DFT results

Calculations on Co8Sn (I4/mmm, tetragonal) with r²SCAN+rVV10 yield a N(E) within ~0.2 eV of E_F of 0.662 states/eV per atom, a DOS spin polarization near E_F of -53.92 % and a largest single-site spin moment (m_max) of 1.865 μB.

With optPBE-vdW, we obtain for LiO8 (F222, orthorhombic) an E_f of -0.4 eV/atom.

With DFT (PBEsol), we obtain for HfNbFe (Imma) a lowest Γ-point phonon frequency excluding acoustic modes (imaginary reported as negative) of 54.70 cm⁻¹.

With DFT (PBEsol), we obtain for Rb3WO3F3 (R3, rhombohedral) an atomic volume of 19 Å3/atom.

Calculations on TiMoSe3Te (P3m1, trigonal) with rVV10 yield a N(E) within ~0.2 eV of E_F of 0.444 states/eV per atom, a modulus of rigidity (Hill average) of 21.38 GPa, an aggregate Young's modulus Y (VRH) of 55.21 GPa, a C11 of 124.3 GPa, a C12 of 40.12 GPa and a C13 of 15.34 GPa.

With OFR2, we obtain for BaPt3Si2 (P6/mmm, hexagonal) an atomic volume of 18 Å3/atom.

Experiment gives unstrained TaNO (C2/m) a smallest direct gap of 2.59 eV (powder, optical). Calculations on TaNO (I41md) (-4.5% biaxial strain in the (001) plane, other dimensions held) with HSE06 hybrid DFT yield a calculated E_g (direct) of 3.321 eV.

Calculations on HgZn4SeTe4 (Cm, monoclinic) (-0.75% biaxial strain in the (001) plane) with DFT (PBEsol) (remark: without LO-TO splitting) yield a highest Γ-point phonon frequency of 210 cm⁻¹.